How well do first-principles methods describe CuC2NH5I (C2/c)?

Volume
- calculated, r2SCAN+rVV10: 11.43 Å³/atom
- calculated, HSE06+D3: 11.43 Å³/atom
- experiment: 12.18 Å³/atom (150 K, diffraction)